Ba2AlTaO6 (No. 123) was studied in MACE-MPA-0 (machine-learned potential), where its volume equals 13.4 Å3/atom. zinc-blende GaP (No. 216) was studied in PET-MAD-S 1.6 (machine-learned potential), where its volume equals 20.2 Å3/atom. In the lab, it shows a volume of 20.24 Å³/atom (diffraction). ScInN2 (No. 166) was studied in MACE-MPA-0 (machine-learned potential), where its volume equals 12.3 Å3/atom. Within SCAN, antifluorite Mg2Sn (Fm-3m) (at 4.5 GPa) is found to have a volume of 23.7 Å3/atom. When Mg2Sn (Fm-3m) at ambient pressure is measured, the volume is 25.73 Å³/atom (diffraction). Li2GeMoO6 (R-3) was studied in r²SCAN, where its volume equals 9.5 Å3/atom. Within PBEsol, Pb2SSe (No. 166) is found to have a volume of 27.1 Å3/atom. Within rev-vdW-DF2, WMoTe4 (No. 164) ((0001) plane strained biaxially by -0.8%) is found to have a volume of 25.1 Å3/atom. Within SevenNet-0 (machine-learned potential), In5AlP6 (No. 6) ((001) plane strained biaxially by +1%) is found to have a volume of 25.7 Å3/atom.